triclinic Mo(OH)3·H2O (space group #1) was studied in r2SCAN+U+rVV10, where its maximum atomic magnetic moment μ_max equals 1.74 μ_B, its volume magnetization μ_0M equals 0.00 T and its energetic preference for ferromagnetism over the lowest-lying alternative ordering equals -13 meV per magnetic atom.

tetragonal UOs2Si2 (space group #139) was studied in r2SCAN meta-GGA, where its maximum atomic magnetic moment μ_max equals 2.14 μ_B, its volume magnetization μ_0M equals 0.00 T, its modulus of the electron spin polarization P(E_F) equals 0.0 % and its energetic preference for ferromagnetism over the lowest-lying alternative ordering equals -5 meV per magnetic atom.

Within r2SCAN+rVV10, tetragonal GaRuO4 (space group #109) is found to have a maximum atomic magnetic moment μ_max of 1.39 μ_B, a volume magnetization μ_0M of 0.00 T and an energetic preference for ferromagnetism over the lowest-lying alternative ordering of -216 meV per magnetic atom.

Within PBEsol+U+V (U and V by linear response), monoclinic CoTc2O8 (space group #15) (element: Co) is found to have a maximum local magnetic moment (PBEsol+U+V) of 2.60 μ_B.

Within r2SCAN meta-GGA, trigonal CaPt6B3 (space group #156) is found to have a mean atomic volume of 15.7 A^3/atom.

Within r2SCAN+U, monoclinic NaFe5O8 (space group #12) is found to have a density of 4.70 g/cc.

Within HSEsol, wurtz-stannite Li2CdSnS4 is found to have a computed minimum direct band gap of 3.05 eV, a computed band gap in the presence of spin-orbit coupling of 3.03 eV, a density of 3.49 g/cc and a decomposition energy ΔE_d (compound minus competing phases) of -11 meV/atom. Experiment gives it an optical gap of 3.26 eV (diffuse-reflectance spectroscopy) and a band gap of 3.26 eV (powder, diffuse reflectance).

orthorhombic Tl5Nb2S4Br9 (space group #71) was studied in r2SCAN+rVV10, where its mean atomic volume equals 28.6 A^3/atom.